Relaxed structures from a DFT study of Pb on Si's site in HfSiO4 (I41/amd)

They can include metastable forms and reference structures, such as a clean host or a free molecule. Learned potentials proposed many of the starting structures, and made any amorphous part.

A periodic cell (Hf16O64PbSi15, charge -2), relaxed in r2SCAN with forces of up to 0.32 eV/Å left:
96
Lattice="6.5812 -6.5812 5.9708 6.5812 6.5812 5.9708 -6.5812 -6.5812 5.9708" pbc="T T T"
O 1.221 -1.773 2.692
O -1.21 -1.656 2.699
Si 0.011 -1.675 3.774
Hf 3.288 1.697 3.853
O 3.285 -2.829 4.149
O 3.293 -0.41 4.167
O -0.022 -2.885 4.839
O 0.063 -0.434 4.813
Si 3.308 -1.629 5.238
Hf -0.003 -4.964 5.253
O -4.506 -4.958 5.631
O 4.459 -4.817 5.58
O -2.082 -4.973 5.677
O 2.06 -4.943 5.686
O 4.554 1.632 5.689
O 2.122 1.608 5.826
O 6.292 -6.601 6.115
O 2.091 -1.644 6.299
O 4.516 -1.635 6.318
Si -3.314 -4.926 6.74
Si 3.319 -4.923 6.729
Hf 6.59 -1.806 6.732
Hf 0.015 -1.667 6.703
Si 3.37 1.628 6.811
Hf 6.551 4.784 6.787
O 6.584 -3.782 6.943
O -0.02 -3.752 7.094
O 6.572 2.725 7.125
O -0.001 -6.16 7.162
O 6.594 0.319 7.179
O 3.388 -6.168 7.775
O -3.281 -3.694 7.787
O 3.325 -3.731 7.825
O -3.377 -6.123 7.852
O 3.353 0.404 7.875
O 3.414 2.852 7.87
Hf -3.291 -8.22 8.234
Hf 3.283 -8.238 8.233
Pb 6.806 -5.557 8.194
Si 0.013 -4.918 8.22
Hf 3.305 -1.682 8.227
Si 6.584 1.533 8.236
O 1.254 -1.892 8.524
O -1.209 -1.756 8.547
O -1.224 -8.177 8.624
O 1.219 -8.187 8.614
O 5.373 -1.712 8.651
O 7.822 -1.699 8.691
O -1.188 -4.878 9.312
O 1.227 -4.898 9.295
O 5.375 1.608 9.328
O 7.794 1.62 9.324
O 5.298 -4.839 9.56
Si 0.048 -1.564 9.57
Si 0.002 -8.158 9.688
O 7.966 -4.515 9.678
Si 6.58 -1.675 9.732
Hf 3.282 1.652 9.744
Hf 9.874 1.675 9.736
Hf 3.364 -4.921 9.781
O 0.203 -0.006 9.808
O 3.259 -7.007 10.125
O 9.984 -2.82 10.136
O 3.251 -0.441 10.134
O 3.321 -9.433 10.155
O 3.27 -2.857 10.174
O 9.949 -0.407 10.183
O -0.017 -9.357 10.748
O 0.011 -6.944 10.754
O 0.007 -2.635 10.809
O 6.579 -0.422 10.783
O 6.494 -2.795 10.897
Hf -0.028 -11.476 11.057
Si 3.288 -8.208 11.215
Hf 0.023 -4.951 11.186
Si 3.261 -1.634 11.233
Si 9.896 -1.645 11.237
Hf 6.6 -4.862 11.262
O 4.488 -4.95 11.748
O 2.054 -4.944 11.653
O 2.082 -8.221 12.299
O 4.515 -8.175 12.267
O 2.059 -1.644 12.323
O 4.474 -1.596 12.316
O 8.641 -1.641 12.274
O 11.036 -1.807 12.367
Hf 6.566 -1.665 12.706
Si 3.249 -4.94 12.757
O 6.616 -6.177 13.117
O 6.571 -3.734 13.117
O 3.25 -6.155 13.836
O 3.206 -3.701 13.799
Hf 3.306 -8.241 14.205
Si 6.617 -4.985 14.227
O 5.311 -4.736 15.189
O 7.882 -4.595 15.185

A periodic cell (Hf16O64PbSi15, charge -2), relaxed in r2SCAN with forces of up to 0.31 eV/Å left:
96
Lattice="6.5812 -6.5812 5.9708 6.5812 6.5812 5.9708 -6.5812 -6.5812 5.9708" pbc="T T T"
O -1.199 -1.698 2.606
O 1.23 -1.628 2.663
Si -0.003 -1.643 3.711
Hf 3.154 1.645 3.746
O 3.3 -0.431 4.128
O 3.307 -2.862 4.164
O 0.002 -2.849 4.801
O -0.089 -0.414 4.783
Hf -0.001 -4.921 5.218
Si 3.288 -1.631 5.219
O -4.404 -4.711 5.516
O 2.074 -4.925 5.634
O 4.5 1.645 5.647
O 4.507 -5.008 5.651
O -2.041 -4.919 5.66
O 2.068 1.652 5.729
O 2.056 -1.608 6.274
O 4.491 -1.622 6.308
O -5.907 -6.349 6.577
Hf 6.64 4.925 6.568
Si -3.308 -4.914 6.698
Si 3.279 -4.922 6.724
Hf 6.566 -1.769 6.689
Hf -0.027 -1.627 6.677
Si 3.307 1.649 6.743
O 6.562 -3.723 6.922
O 0.011 -6.131 7.119
O 0.008 -3.712 7.109
O 6.561 0.403 7.141
O 6.595 2.838 7.109
O -3.322 -6.172 7.727
O 3.235 -6.116 7.834
O -3.342 -3.732 7.811
O 3.284 -3.686 7.767
O 3.323 0.437 7.825
O 3.318 2.881 7.801
Hf -3.301 -8.229 8.196
Hf 3.302 -8.2 8.205
Pb 6.058 -5.467 8.198
Si -0.03 -4.916 8.209
Hf 3.27 -1.64 8.209
Si 6.586 1.631 8.196
O -1.267 -1.77 8.535
O -1.224 -8.181 8.583
O 1.22 -8.178 8.605
O 1.179 -1.652 8.555
O 7.77 -1.682 8.598
O 5.329 -1.662 8.675
O -1.258 -4.939 9.265
O 1.175 -4.909 9.297
O 5.372 1.672 9.287
O 7.789 1.664 9.298
O 7.782 -4.937 9.483
Si -0.058 -1.703 9.605
Si -0.011 -8.193 9.664
Si 6.584 -1.647 9.707
Hf 9.874 1.635 9.726
Hf 3.314 1.69 9.7
Hf 3.261 -4.864 9.834
O 5.154 -4.277 9.801
O 3.327 -9.385 10.066
O 3.31 -6.972 10.115
O 9.868 -2.861 10.138
O 3.102 -2.787 10.077
O 9.852 -0.442 10.11
O 3.253 -0.377 10.163
O -0.197 -0.453 10.569
O -0.005 -9.434 10.677
O 0 -2.883 10.731
O 6.581 -0.382 10.746
O -0.019 -7.001 10.76
O 6.773 -2.747 10.887
Hf 0.092 -11.536 11.153
Si 3.283 -8.2 11.176
Hf -0.043 -4.965 11.189
Hf 6.544 -4.831 11.221
Si 3.286 -1.635 11.189
Si 9.883 -1.636 11.2
O 2.038 -4.921 11.646
O 4.47 -5.088 11.812
O 2.058 -8.216 12.238
O 4.541 -1.665 12.218
O 4.479 -8.232 12.263
O 2.133 -1.832 12.296
O 8.696 -1.592 12.308
O 11.106 -1.612 12.266
Hf 6.607 -1.609 12.678
Si 3.216 -4.973 12.774
O 6.574 -6.165 13.117
O 6.571 -3.691 13.131
O 3.155 -6.188 13.838
O 3.258 -3.74 13.827
Hf 3.244 -8.257 14.17
Si 6.563 -4.938 14.173
O 5.336 -4.923 15.228
O 7.809 -4.941 15.218

A periodic cell (Hf16O64PbSi15), relaxed in r2SCAN with forces of up to 0.23 eV/Å left:
96
Lattice="6.5812 -6.5812 5.9708 6.5812 6.5812 5.9708 -6.5812 -6.5812 5.9708" pbc="T T T"
O -1.204 -1.615 2.648
O 1.225 -1.58 2.669
Si 0.001 -1.634 3.737
Hf 3.41 1.619 3.828
O 3.299 -2.869 4.154
O 3.363 -0.443 4.152
O 0.007 -2.879 4.79
O -0.039 -0.477 4.88
Hf 0.009 -4.94 5.225
Si 3.3 -1.651 5.226
O 4.473 -4.992 5.57
O -4.52 -4.925 5.644
O -2.075 -4.927 5.66
O 2.072 -4.945 5.66
O 4.56 1.637 5.676
O 2.106 1.649 5.806
O 2.082 -1.653 6.298
O 4.508 -1.588 6.3
Hf 6.573 -1.538 6.62
Si -3.301 -4.955 6.724
Si 3.316 -4.951 6.714
O 6.365 -3.555 6.735
Hf 0.001 -1.676 6.703
Hf 6.588 4.959 6.68
Si 3.358 1.641 6.789
O 6.565 -6.199 6.876
O 0.013 -6.154 7.107
O 0.016 -3.736 7.108
O 6.605 0.461 7.151
O 6.601 2.883 7.151
O -3.292 -6.168 7.798
O 3.335 -6.155 7.802
O -3.41 -3.755 7.828
O 3.371 -3.727 7.783
O 3.382 2.866 7.847
O 3.369 0.42 7.853
Hf -3.287 -8.231 8.211
Hf 3.313 -8.219 8.213
Si 0.044 -4.945 8.191
Pb 6.833 -4.696 8.211
Hf 3.301 -1.657 8.21
Si 6.587 1.676 8.23
O -1.211 -8.162 8.569
O 1.237 -8.149 8.573
O 7.776 -1.78 8.594
O -1.225 -1.724 8.597
O 1.225 -1.704 8.588
O 5.365 -1.662 8.623
O -1.171 -4.926 9.271
O 1.25 -4.931 9.27
O 5.378 1.643 9.314
O 7.796 1.647 9.314
O 5.332 -4.97 9.547
Si 0.012 -8.174 9.631
O 7.975 -5.166 9.685
Hf 3.326 -4.946 9.746
Si 0.005 -1.691 9.655
Si 6.578 -1.67 9.698
Hf 3.306 1.644 9.726
Hf 9.855 1.633 9.716
O 3.285 -9.444 10.121
O 3.292 -7.014 10.131
O 3.282 -2.869 10.113
O 9.904 -2.889 10.128
O 9.845 -0.465 10.1
O 3.283 -0.433 10.135
O 0.019 -9.426 10.614
O 0.006 -6.972 10.744
O -0.003 -0.45 10.667
O 0.014 -2.877 10.768
O 6.608 -2.89 10.777
O 6.606 -0.445 10.762
Hf -0.03 -11.537 11.077
Si 3.286 -8.233 11.198
Hf 0.048 -4.904 11.197
Si 3.292 -1.66 11.196
Si 9.881 -1.665 11.195
Hf 6.576 -4.983 11.319
O 2.073 -4.936 11.625
O 4.501 -4.953 11.727
O 4.488 -8.27 12.292
O 2.061 -8.211 12.262
O 2.083 -1.669 12.278
O 4.518 -1.669 12.257
O 8.67 -1.667 12.271
O 11.099 -1.658 12.263
Si 3.259 -4.947 12.738
Hf 6.595 -1.645 12.668
O 6.579 -6.184 13.143
O 6.584 -3.711 13.13
O 3.227 -6.176 13.796
O 3.247 -3.726 13.804
Hf 3.288 -8.243 14.178
Si 6.59 -4.942 14.181
O 5.35 -4.954 15.221
O 7.819 -4.949 15.233

A periodic cell (Hf16O64PbSi15, charge -2), relaxed in r2SCAN with forces of up to 0.24 eV/Å left:
96
Lattice="6.5812 -6.5812 5.9708 6.5812 6.5812 5.9708 -6.5812 -6.5812 5.9708" pbc="T T T"
O -1.191 -1.61 2.635
O 1.249 -1.627 2.714
Si -0.007 -1.645 3.745
O 1.428 0.974 3.852
Hf 3.317 1.573 3.868
O 3.485 -0.504 4.115
O 3.326 -2.912 4.197
O -0.001 -2.911 4.783
O -0.201 -0.546 4.926
Hf -0.002 -4.952 5.224
Si 3.295 -1.656 5.226
O 4.404 -5.151 5.524
O -2.075 -4.95 5.643
O 2.04 -4.953 5.668
O -4.509 -4.867 5.662
O 4.541 1.629 5.681
O 2.112 1.816 5.847
O 2.039 -1.626 6.253
O 4.447 -1.467 6.336
O 5.925 -3.523 6.598
Hf 6.525 -1.632 6.582
Si -3.28 -4.951 6.733
Si 3.306 -4.958 6.705
Hf -0.029 -1.684 6.715
Hf 6.597 5.056 6.695
Si 3.363 1.684 6.809
O 6.594 -6.152 6.93
O -0.008 -6.16 7.115
O -0.012 -3.743 7.127
O 6.566 0.454 7.116
O 6.597 2.888 7.15
O 3.323 -3.703 7.738
O -3.288 -6.187 7.776
O 3.341 -6.141 7.816
O -3.234 -3.754 7.84
O 3.317 0.449 7.861
O 3.43 2.894 7.879
Hf -3.274 -8.233 8.216
Hf 3.334 -8.198 8.213
Si 0.028 -4.957 8.217
Pb 7.115 -4.419 8.212
Hf 3.298 -1.643 8.206
Si 6.575 1.659 8.205
O 1.264 -8.101 8.543
O -1.181 -8.214 8.561
O -1.223 -1.691 8.613
O 1.222 -1.693 8.589
O 5.346 -1.659 8.645
O 7.778 -1.603 8.583
O -1.177 -4.966 9.306
O 1.257 -4.936 9.271
O 5.371 1.622 9.305
O 7.789 1.619 9.296
O 5.379 -4.938 9.491
Si 0.054 -8.17 9.612
Hf 3.424 -4.937 9.73
Si 0.01 -1.679 9.67
Si 6.581 -1.649 9.689
Hf 9.847 1.602 9.703
Hf 3.286 1.655 9.739
O 3.307 -9.431 10.12
O 3.294 -7.011 10.146
O 3.282 -2.862 10.106
O 9.854 -2.897 10.12
O 9.833 -0.487 10.076
O 3.27 -0.428 10.141
O 0.184 -9.423 10.571
O -0.002 -6.992 10.74
O 0.004 -0.439 10.684
O 0.015 -2.872 10.766
O 6.666 -2.879 10.761
O 6.582 -0.444 10.78
Hf -0.089 -11.498 11.161
Si 3.278 -8.236 11.207
Hf 6.615 -5.042 11.231
Hf 0.046 -4.907 11.197
Si 3.29 -1.661 11.196
Si 9.878 -1.673 11.185
O 2.079 -4.934 11.627
O 4.513 -4.946 11.71
O 11.102 -1.657 12.247
O 2.053 -8.26 12.271
O 4.465 -8.281 12.316
O 2.089 -1.669 12.286
O 4.522 -1.681 12.25
O 8.683 -1.643 12.273
Si 3.272 -4.942 12.722
Hf 6.605 -1.665 12.655
O 6.597 -6.18 13.137
O 6.585 -3.706 13.128
O 3.258 -6.175 13.78
O 3.259 -3.728 13.803
Hf 3.277 -8.254 14.179
Si 6.598 -4.934 14.181
O 5.352 -4.938 15.226
O 7.826 -4.949 15.236

A periodic cell (Hf16O64PbSi15, charge +4), relaxed in r2SCAN with forces of up to 0.19 eV/Å left:
96
Lattice="6.5812 -6.5812 5.9708 6.5812 6.5812 5.9708 -6.5812 -6.5812 5.9708" pbc="T T T"
O 1.206 -1.584 2.605
O -1.193 -1.541 2.622
O 1.396 1.374 3.591
Si 0.03 -1.619 3.728
Hf 3.463 1.544 3.894
O 3.273 -2.906 4.123
O 3.304 -0.485 4.16
O -0.008 -2.869 4.753
O -0.02 -0.436 4.841
Hf 0.022 -4.933 5.204
Si 3.239 -1.705 5.214
O 4.479 -5.048 5.581
O -2.155 -4.945 5.567
O 2.06 -4.919 5.624
O 4.597 1.602 5.689
O 2.154 1.634 5.75
O -4.761 -5.011 6.039
O 2.036 -1.695 6.31
O 4.456 -1.627 6.275
Hf 6.467 -1.505 6.559
Si -3.256 -5.052 6.719
Si 3.281 -4.968 6.698
Hf -0.007 -1.643 6.74
Hf 6.595 4.799 6.715
O 6.142 -3.641 6.849
Si 3.381 1.632 6.775
O -0.024 -6.126 7.09
O -0.037 -3.699 7.101
O 6.655 0.446 7.101
O 6.6 2.847 7.133
O -3.155 -6.196 7.835
O 3.184 -6.168 7.792
O -3.328 -3.758 7.787
O 3.348 -3.755 7.792
O 3.352 0.414 7.833
O 3.403 2.862 7.822
O 5.736 -5.79 8.128
Pb 7.651 -3.991 8.065
Hf -3.273 -8.267 8.188
Hf 3.252 -8.225 8.186
Si -0.005 -4.915 8.168
Hf 3.268 -1.662 8.211
Si 6.622 1.624 8.209
O -1.217 -8.197 8.556
O 1.215 -8.16 8.565
O 7.772 -1.817 8.596
O 5.35 -1.561 8.569
O -1.19 -1.578 8.665
O 1.214 -1.599 8.66
O 5.349 -5.293 9.241
O -1.173 -4.891 9.289
O 1.2 -4.905 9.262
O 5.408 1.611 9.278
O 7.825 1.62 9.279
Si -0.007 -8.158 9.618
Hf 3.365 1.63 9.633
Hf 3.177 -4.949 9.685
Si 6.509 -1.651 9.685
Hf 9.863 1.629 9.668
Si 0.022 -1.563 9.762
O 3.266 -9.47 10.117
O 3.272 -7.029 10.117
O 3.298 -2.865 10.078
O 9.903 -2.902 10.097
O 9.837 -0.461 10.078
O 3.25 -0.41 10.141
O 6.525 -2.989 10.604
O -0.008 -9.377 10.668
O -0.028 -6.952 10.718
O 0.016 -2.832 10.794
O 6.613 -0.468 10.77
O 0 -0.385 10.924
Hf -0.1 -11.412 11.028
Si 3.264 -8.256 11.201
Hf 0.058 -4.898 11.164
Si 3.288 -1.658 11.18
Si 9.878 -1.681 11.176
Hf 6.686 -4.973 11.293
O 4.554 -4.944 11.525
O 2.102 -4.924 11.582
O 4.525 -1.678 12.228
O 8.65 -1.703 12.242
O 2.033 -8.285 12.275
O 4.492 -8.244 12.289
O 2.078 -1.665 12.276
O 11.094 -1.636 12.271
Si 3.358 -4.932 12.635
Hf 6.578 -1.621 12.67
O 6.633 -6.142 13.119
O 6.642 -3.702 13.079
O 3.315 -6.153 13.721
O 3.324 -3.737 13.732
Hf 3.391 -8.147 14.183
Si 6.643 -4.905 14.168
O 5.385 -4.916 15.204
O 7.83 -4.906 15.293

A periodic cell (Hf16O64PbSi15, charge -2), relaxed in r2SCAN with forces of up to 0.17 eV/Å left:
96
Lattice="6.5812 -6.5812 5.9708 6.5812 6.5812 5.9708 -6.5812 -6.5812 5.9708" pbc="T T T"
O -1.211 -1.761 2.679
O 1.218 -1.667 2.687
Si -0.002 -1.674 3.761
Hf 3.233 1.66 3.806
O 3.326 -0.428 4.144
O 3.272 -2.853 4.169
O 0.023 -2.885 4.827
O -0.043 -0.435 4.804
Hf 0.008 -4.966 5.244
Si 3.303 -1.631 5.232
O 4.509 -4.949 5.617
O -4.457 -4.84 5.574
O -2.057 -4.953 5.676
O 2.086 -4.972 5.668
O 4.536 1.631 5.672
O 2.103 1.627 5.777
O -6.344 -6.605 6.124
O 2.075 -1.604 6.282
O 4.508 -1.644 6.316
Si -3.312 -4.93 6.72
Si 3.32 -4.931 6.73
Hf 6.582 -1.801 6.717
Hf -0.004 -1.669 6.69
Si 3.344 1.636 6.78
Hf 6.612 4.774 6.772
O 6.592 -3.78 6.928
O 0.016 -3.755 7.084
O 6.594 2.717 7.113
O 0.01 -6.161 7.152
O 6.577 0.315 7.17
O -3.391 -6.166 7.776
O 3.386 -6.131 7.835
O -3.315 -3.73 7.809
O 3.295 -3.701 7.779
O 3.39 2.874 7.823
O 3.341 0.419 7.856
Hf -3.277 -8.24 8.22
Hf 3.298 -8.224 8.22
Pb 6.393 -5.559 8.187
Si -0.005 -4.921 8.212
Hf 3.283 -1.665 8.223
Si 6.585 1.528 8.227
O -1.242 -1.873 8.517
O 1.219 -1.785 8.528
O -1.214 -8.189 8.604
O 1.231 -8.183 8.612
O 7.801 -1.716 8.644
O 5.35 -1.709 8.677
O -1.22 -4.901 9.285
O 1.198 -4.88 9.3
O 5.376 1.616 9.316
O 7.792 1.61 9.318
O 7.877 -4.806 9.564
Si -0.026 -1.573 9.559
Si 0.005 -8.161 9.676
O 5.213 -4.535 9.664
Si 6.59 -1.675 9.72
Hf 9.884 1.648 9.734
Hf 3.295 1.665 9.724
Hf 3.303 -4.896 9.815
O 3.308 -9.419 10.114
O 3.292 -7 10.124
O 3.193 -2.829 10.131
O 9.925 -0.441 10.131
O 9.905 -2.858 10.16
O 3.223 -0.416 10.166
O 0.016 -9.36 10.735
O -0.002 -6.946 10.741
O 0.002 -2.641 10.8
O 6.589 -0.423 10.77
O 6.664 -2.793 10.889
Hf 0.029 -11.486 11.04
Si 3.282 -8.214 11.199
Hf -0.014 -4.956 11.171
Si 3.273 -1.647 11.226
Si 9.91 -1.64 11.223
Hf 6.571 -4.862 11.266
O 2.034 -4.952 11.651
O 4.464 -4.991 11.787
O 2.074 -8.222 12.278
O 4.498 -8.223 12.26
O 11.105 -1.664 12.316
O 4.525 -1.639 12.266
O 8.691 -1.605 12.302
O 2.128 -1.793 12.353
Hf 6.601 -1.661 12.698
Si 3.218 -4.96 12.773
O 6.565 -6.179 13.11
O 6.588 -3.735 13.108
O 3.225 -6.18 13.84
O 3.181 -3.73 13.825
Hf 3.287 -8.264 14.191
Si 6.562 -4.988 14.219
O 7.863 -4.714 15.175
O 5.288 -4.626 15.176
O 6.452 -6.597 15.771

A periodic cell (Hf16O64PbSi15, charge +3, atomic moments summing to 0.9 μB), relaxed in r2SCAN with forces of up to 0.54 eV/Å left:
96
Lattice="6.5812 -6.5812 5.9708 6.5812 6.5812 5.9708 -6.5812 -6.5812 5.9708" pbc="T T T"
O 1.146 0.503 2.265
O -1.211 -1.637 2.635
O 1.214 -1.805 2.656
Si -0.007 -1.667 3.729
Hf 3.418 1.663 3.731
O 3.27 -0.426 4.123
O 3.349 -2.873 4.173
O -0.042 -2.859 4.829
O 0.048 -0.422 4.775
Hf -0.013 -4.912 5.247
Si 3.305 -1.635 5.226
O 2.044 1.664 5.533
O -2.098 -4.903 5.597
O 2.121 -4.911 5.619
O 4.493 1.659 5.618
O -4.579 -4.911 5.7
O 4.652 -4.985 5.781
O 2.09 -1.654 6.314
O 4.537 -1.587 6.303
Hf 6.626 -1.384 6.637
Si 3.294 -4.976 6.717
Si -3.279 -4.917 6.701
Hf -0.005 -1.64 6.695
Si 3.231 1.672 6.662
Hf 6.572 4.841 6.721
O 0.007 -6.139 7.139
O 0.008 -3.707 7.12
O 6.572 0.52 7.11
O 6.55 2.872 7.108
O 6.666 -6.117 7.319
O 3.238 -6.151 7.819
O -3.145 -6.137 7.779
O -3.295 -3.717 7.803
O 3.428 -3.712 7.777
O 3.245 0.462 7.76
O 3.262 2.874 7.759
Pb 5.851 -3.861 7.858
Hf -3.266 -8.24 8.211
Hf 3.281 -8.219 8.204
Si 0.026 -4.916 8.197
Hf 3.217 -1.565 8.217
Si 6.566 1.704 8.227
O 1.212 -8.255 8.621
O -1.21 -8.246 8.629
O -1.229 -1.617 8.629
O 1.189 -1.611 8.62
O 7.761 -1.604 8.568
O 5.336 -1.57 8.658
O 7.802 -4.95 9.021
O -1.177 -4.894 9.297
O 1.221 -4.879 9.285
O 5.347 1.661 9.275
O 7.773 1.679 9.3
O 5.26 -4.971 9.47
Si 0.006 -8.238 9.7
Si -0.019 -1.62 9.702
Si 6.599 -1.577 9.714
Hf 3.313 1.672 9.659
Hf 9.825 1.658 9.686
Hf 3.236 -4.961 9.796
O 3.287 -9.45 10.104
O 3.263 -7.02 10.13
O 3.251 -2.834 10.108
O 9.862 -2.844 10.101
O 3.254 -0.39 10.114
O 9.873 -0.403 10.127
O 0.021 -6.97 10.742
O 6.622 -2.887 10.671
O 0.006 -9.425 10.837
O -0.008 -2.835 10.781
O -0.002 -0.416 10.813
O 6.597 -0.4 10.805
Hf 0.049 -11.537 10.966
Si 3.294 -8.241 11.192
Hf -0.008 -4.873 11.161
Hf 6.472 -4.95 11.206
Si 3.279 -1.621 11.193
Si 9.867 -1.63 11.195
O 2.029 -4.923 11.636
O 4.455 -4.95 11.692
O 2.067 -8.235 12.264
O 4.498 -8.217 12.283
O 4.513 -1.66 12.258
O 2.069 -1.597 12.291
O 8.649 -1.64 12.269
O 11.095 -1.621 12.267
Si 3.23 -4.934 12.731
Hf 6.587 -1.628 12.69
O 6.551 -3.706 13.048
O 6.556 -6.149 13.066
O 3.214 -6.148 13.799
O 3.249 -3.717 13.799
Si 6.551 -4.92 14.109
Hf 3.3 -8.215 14.187
O 5.357 -4.926 15.224
O 7.776 -4.92 15.198
